Zr3CoAu5Al3 (Imm2) by r2SCAN+rVV10 -> cell volume per atom 17.1 A^3/atom
GeSY$_{2}$ (No. 122) by PET-MAD-S 1.6 (machine-learned potential) -> cell volume per atom 31.8 A^3/atom
InY$_{2}$Zn (No. 225), biaxial ε$_{∥}$ = +1%, (110) plane by r2SCAN+SOC -> cell volume per atom 25.1 A^3/atom
Bi$_{5}$O$_{12}$Ti$_{2}$ (No. 12) by MACE-MPA-0 (machine-learned potential) -> cell volume per atom 14.6 A^3/atom
BaO$_{3}$Ta (No. 221) by MACE-MPA-0 (machine-learned potential) -> cell volume per atom 14.1 A^3/atom
Cu$_{3}$Ni$_{3}$Sn$_{2}$ (No. 69), biaxial ε$_{∥}$ = -1.5%, (100) plane by DFT (r2SCAN) -> cell volume per atom 13.0 A^3/atom
BeMg$_{2}$Te$_{4}$Zn (No. 111) by r2SCAN+D3(BJ)-ATM -> cell volume per atom 29.1 A^3/atom
ZnSc2ZrN4 (I-4) by r2SCAN0+SOC -> cell volume per atom 14.0 A^3/atom
chalcopyrite silver aluminium telluride by DFT (PBEsol) -> cell volume per atom 29.9 A^3/atom; vs experimental value: volume = 29.31 Å³/atom (diffraction)
MoV$_{5}$ (No. 65) by DFT (r2SCAN) -> cell volume per atom 13.6 A^3/atom
Cd$_{5}$OSe$_{4}$ (No. 119) by hybrid DFT (HSE06) -> cell volume per atom 25.7 A^3/atom
rubidium hexachloroplumbate(IV) (No. 225) by r2SCAN+SOC -> cell volume per atom 30.3 A^3/atom; vs experimental value: volume = 29.63 Å³/atom (diffraction)
ordered Al$_{0.5}$Ga$_{0.5}$SbO$_{4}$ (No. 3), biaxial ε$_{∥}$ = +0.5%, (001) plane by PET-OMat-S (machine-learned potential) -> cell volume per atom 10.8 A^3/atom
AuGa (No. 194) by MACE-MPA-0 (machine-learned potential) -> cell volume per atom 19.7 A^3/atom; vs experimental value: AuGa (Pnma): volume = 17.14 Å³/atom (diffraction)
CMn2 (I4/mcm, tetragonal) by DFT (PBEsol) -> cell volume per atom 8.3 A^3/atom
CGe$_{3}$Pb$_{2}$ (No. 8), under 4 GPa by DFT (r2SCAN) -> cell volume per atom 22.7 A^3/atom